According to r²SCAN+D3(BJ), zinc-blende mercuric oxide has a mean atomic volume of 18 Å3/atom. Measurements on HgO (Imm2) find a volume of 16.13 Å³/atom (diffraction).